Q: What does DFT (r2SCAN) give for monoclinic HfO₂?
A: The average volume per atom is 11.4 Å3/atom.
As measured, it has a volume of 11.53 Å³/atom (diffraction).

Q: What does r²SCAN+rVV10+SOC give for RbAsF₆ (R3̄)?
A: The average volume per atom is 14.3 Å3/atom.

Q: What does DFT-PBEsol give for Au?
A: The average volume per atom is 17.0 Å3/atom.
As measured, it has a volume of 16.96 Å³/atom (diffraction).

Q: What does DFT-PBE give for ScYO₃ (P6₃/mmc)?
A: The average volume per atom is 14.3 Å3/atom.

Task: estimate the DFT-PBE result for NbWO₅ (Amm2).
Answer: average volume per atom 13.8 Å3/atom

Q: What does DFT-PBEsol give for ordered Ge₀.₇₅Si₀.₂₅ (P6̄m2) (uniaxial strain ∥ [0001]: +1%)?
A: The average volume per atom is 22.3 Å3/atom.

Task: estimate the DFT-PBE result for PtNiAl₂ (Pmn2₁) (ε_biax = -2% in the (100) plane).
Answer: average volume per atom 13.7 Å3/atom

Task: estimate the SevenNet-l3i5 (machine-learned potential) result for Sr₂AsF (P4/mmm).
Answer: average volume per atom 26.5 Å3/atom

Q: What does CHGNet 0.3.0 (machine-learned potential) give for HfZr₂TiO₈ (Pmm2)?
A: The average volume per atom is 11.2 Å3/atom.

Q: What does DFT-PBEsol give for Mg₃Al₅ (P2/m)?
A: The average volume per atom is 18.2 Å3/atom.

Q: What does rev-vdW-DF2 give for MnPO₃ (C2/m)?
A: The average volume per atom is 11.9 Å3/atom.

Task: estimate the GFN1-xTB (tight binding) result for hcp Ag (P6₃/mmc).
Answer: average volume per atom 18.9 Å3/atom
As measured, it has a volume of 17.81 Å³/atom (diffraction).

Task: estimate the DFT (LDA) result for Li8GeO6 (P63cm).
Answer: average volume per atom 8.8 Å3/atom
Measurements on it find a volume of 9.37 Å³/atom (diffraction).

Task: estimate the DFT (LDA) result for ordered InSe₀.₅S₀.₅ (P6̄m2).
Answer: average volume per atom 26.3 Å3/atom

Task: estimate the DFT-PBEsol result for 4H-SiC (P63mc) (started as P63mc).
Answer: average volume per atom 10.4 Å3/atom
When SiC (51-layer polytype, R3m) is measured, the volume is 10.34 Å³/atom (diffraction).

Task: estimate the EAM (force field) result for PtCuAl (P3m1) (remark: doubtful: it relaxed to a cell whose proportions differ from the given one's by over 8%).
Answer: average volume per atom 14.0 Å3/atom

Q: What does DFT-PBEsol give for TiMoN₂ (P6̄m2) (P = 6 GPa)?
A: The average volume per atom is 9.5 Å3/atom.

Task: estimate the DFT (r2SCAN) result for Ga3P2Sb (P3m1).
Answer: average volume per atom 23.1 Å3/atom

Task: estimate the PET-OMat-S (machine-learned potential) result for smithsonite (ZnCO3) (R-3c).
Answer: average volume per atom 9.8 Å3/atom
Measurements on it find a volume of 9.39 Å³/atom (diffraction).

Q: What does PBE+D3(BJ) give for ordered W₀.₅Mo₀.₅Se₂ (P6̄m2)?
A: The average volume per atom is 19.7 Å3/atom.

Q: What does DFT-PBE give for A15 Nb3Os (Pm-3n) (+2% uniaxial strain along [001])?
A: The average volume per atom is 17.3 Å3/atom.
Experiment gives unstrained Nb3Os (Pm-3n) a volume of 16.93 Å³/atom (diffraction).

Task: estimate the GFN1-xTB (tight binding) result for In₂GaAlN₄ (Cm).
Answer: average volume per atom 14.7 Å3/atom

Task: estimate the PET-OMat-S (machine-learned potential) result for Re₃B (Cmcm) (P = 6 GPa).
Answer: average volume per atom 12.4 Å3/atom
Experiment gives Re3B (Cmcm) at ambient pressure a volume of 12.21 Å³/atom (diffraction).

Task: estimate the PET-OMat-S (machine-learned potential) result for LiGaSTe (Aem2).
Answer: average volume per atom 25.5 Å3/atom